First-principles data

| Formula | Symmetry | Case | Method | Calculated energy gap [eV] | observed |
|---|---|---|---|---|---|
| MoAg | P4/nmm | - | PBE | 0.00 | - |
| rock-salt NaBr | Fm-3m | +1.5% biaxial strain in the (111) plane | GW (G0W0 from PBE) | 6.37 | unstrained NaBr (NaCl structure, Fm-3m): band gap = 7.5 eV (approximate value) |
| cadmium metastannate | C2/m | -2.4% (100) biaxial strain, out-of-plane dimension fixed | PBEsol | 0.75 | unstrained CdSnO3 (Pnma): optical gap = 3.0 eV (at an unstated temperature) |
| zinc-blende gallium monophosphide | - | +2% [110] uniaxial strain, lateral dimensions fixed | GW (G0W0 from PBE) | 1.97 | unstrained GaP (zincblende, F-43m): band gap = 2.25 eV (300 K) |